[PBEsol] ThIr3P (I4mm): formation energy = -0.91 eV per atom
[r²SCAN] CsLaW2O8 (R-3): formation energy = -2.70 eV per atom
[r²SCAN] KW2O6 (Fd-3m): formation energy = -2.29 eV per atom
[r2SCAN+rVV10] TlCuTe (Pnma): formation energy = -0.17 eV per atom
[vdW-DF3-opt2] SnTe (Pnma): formation energy = -0.28 eV per atom; vs expt.: SnTe (cubic, Fm-3m): formation enthalpy = -61 kJ/mol
[HSE06] copper germanium sulfide (C2221): formation energy = -0.43 eV per atom; vs expt.: Cu2GeS3 (Cc): formation enthalpy = -213.7 kJ/mol (298 K, EMF with Cu4RbCl3I2 solid electrolyte)
[r2SCAN+rVV10] AlSnTe (R-3m): formation energy = -0.25 eV per atom
[r²SCAN] PdBiSb (P213): formation energy = -0.26 eV per atom
[r²SCAN] lithium thioantimonite (R3m): formation energy = -1.06 eV per atom
[r²SCAN] KReO4(CO2) (C2): formation energy = -1.77 eV per atom
[r²SCAN] Na2MgP (P4/nmm): formation energy = -0.55 eV per atom
[HSE06] WMoTe3Se (Pm): formation energy = -0.34 eV per atom
[r²SCAN] NaTlCr2O8 (I-4): formation energy = -1.61 eV per atom
[r²SCAN] CaPt4Ge12 (Im-3): formation energy = -0.32 eV per atom
[rev-vdW-DF2] Pb2BiO2 (C2/m): formation energy = -0.92 eV per atom
[r²SCAN] CaGeB (P-6m2): formation energy = -0.35 eV per atom
[r2SCAN+rVV10] Tl4SeCl2 (I-42d): formation energy = -0.85 eV per atom
[HSE06] AcGaO3 (Cmcm): formation energy = -2.72 eV per atom
[r²SCAN] YNiSb2 (P4/nmm): formation energy = -0.75 eV per atom
[r²SCAN] Th2GeWN6 (R3): formation energy = -1.07 eV per atom
[r2SCAN+rVV10] β-NaFeO2-type magnesium tin nitride: formation energy = -0.56 eV per atom
[r²SCAN] KNaRhH5 (Pmm2): formation energy = -0.34 eV per atom
[r2SCAN+rVV10] SrSn2GeSe4 (Pm): formation energy = -0.83 eV per atom
[r2SCAN+rVV10] Cs2MgI2Br2 (I4/mmm): formation energy = -1.77 eV per atom